Simulation summary

Compound  Space group  System  Theory  Result  observed
In2Sc3Y2N7  R3m, no. 160  -  HSE  calculated smallest direct gap 2.302 eV  -
Hg2MgSeTe2  Cm  -  HSE  calculated smallest direct gap 0.823 eV  -
ZnMg2O3  P-3m1, no. 164  -  HSE  calculated smallest direct gap 5.054 eV  -
PbBrI  R-3m, no. 166  +1% biaxial strain in the (0001) plane  r²SCAN-L  calculated smallest direct gap 2.497 eV  -
6H-zinc sulphide  P63mc, no. 186  at 1.5 GPa  r²SCANh  calculated smallest direct gap 3.515 eV  ZnS (6H, P63mc) at ambient pressure: band gap = 3.84 eV
lanthanum niobate  I41/amd, no. 141  -  HSE  calculated smallest direct gap 5.836 eV  LaNbO4 (monoclinic fergusonite, C2/c): band gap = 4.35 eV (powder, UV-vis diffuse reflectance)
ZnFr4As2  R-3m, no. 166  -  r²SCAN+D3(BJ)  calculated smallest direct gap 0.938 eV  -
Mg3BeSeTeS2  Cm, no. 8  -0.8% uniaxial strain along [010]  PBEsol+SOC  calculated smallest direct gap 2.242 eV  -
cubic barium disilicide  -  -  r²SCAN  calculated smallest direct gap 0.175 eV  BaSi2 (Pnma): smallest direct gap = 1.39 eV (film, 500 nm, 295 K, direct absorption edge from photocurrent spectrum)
RbCsTeF6  P3, no. 143  -  HSE  calculated smallest direct gap 6.343 eV  -
Sn2Cd2S3Se  R3m, no. 160  -  optB88-vdW  calculated smallest direct gap 0.438 eV  -
Al2CuAgO4  P-6m2, no. 187  -3.6% biaxial strain in the (0001) plane  M06-SX  calculated smallest direct gap 3.832 eV  -
Bi3SbO2S4  Cm, no. 8  -  HSE  calculated smallest direct gap 2.172 eV  -
SnZrHfSe6  R3, no. 146  -  HISS+SOC  calculated smallest direct gap 1.473 eV  -
lead sesquioxide  P21/c, no. 14  at 4 GPa  GAM  calculated smallest direct gap 1.302 eV  -
antiperovskite Ca3SnO  Pm-3m  -1.5% uniaxial strain along [111]  HSE  calculated smallest direct gap 0.410 eV; energy relative to the unstrained cell 2.059 meV/atom; uniaxial stress, positive in tension -1.970 GPa  -
r-BN  R3m  -2% uniaxial strain along [11-20]  sX-LDA  calculated smallest direct gap 5.913 eV  BN (hexagonal (layered), P63/mmc): smallest direct gap = 6.42 eV (film, 300 K, photocurrent excitation spectroscopy)
Al4C2SSe  I-4, no. 82  +1.8% shear strain between [100] and [001]  TM  calculated smallest direct gap 1.424 eV  -
CdSiPAs  I212121, no. 24  -  r²SCAN+D3(BJ)  calculated smallest direct gap 1.474 eV  -
WO2F2  Cmcm  -  HSE  calculated smallest direct gap 5.526 eV  -
Sn5S2Se2Te  R3m, no. 160  +1.2% biaxial strain in the (10-10) plane  HSE  calculated smallest direct gap 0.290 eV; energy relative to the unstrained cell 1.304 meV/atom; mean in-plane stress, positive in tension 0.590 GPa  -
Au2AgTeSe3I  Cm, no. 8  +3% uniaxial strain along [001]  RS-DDH  calculated smallest direct gap 1.478 eV  -
SiGe  Pmma  at 1 GPa  TASK  calculated smallest direct gap 1.065 eV  -
Hf3Si4C7  R3m, no. 160  -  HSE  calculated smallest direct gap 1.738 eV  -
TiSi2C3  P3m1, no. 156  -  GW (G0W0@HSE06)  calculated smallest direct gap 2.113 eV  -
4H-silicon carbide  P63mc, no. 186  -  MS0  calculated smallest direct gap 3.930 eV  SiC (3C, F-43m): smallest direct gap = 6.0 eV (298 K)
SnBrI3  P21, no. 4  at 4 GPa  CAM-B3LYP  calculated smallest direct gap 4.561 eV  -
Be2Ge2P3Sb  C2, no. 5  on the lattice of Be2Ge2P3As  HSE  calculated smallest direct gap 1.275 eV  -
stannite copper cadmium tin selenide  -  +4.5% uniaxial strain along [001], other dimensions held  HSEsol  calculated smallest direct gap 0.584 eV; energy relative to the unstrained cell 12.22 meV/atom; uniaxial stress, positive in tension 3.561 GPa  unstrained Cu2CdSnSe4 (I-42m): band gap = 0.89 eV
TiSe2Cl2  P-1, no. 2  -  HISS+SOC  calculated smallest direct gap 2.246 eV  -
WInAlO6  P312, no. 149  -  PBE0  calculated smallest direct gap 4.691 eV  -
Mg3ZnS3Te  R3m  -  GGA-PBEsol  calculated smallest direct gap 1.710 eV  -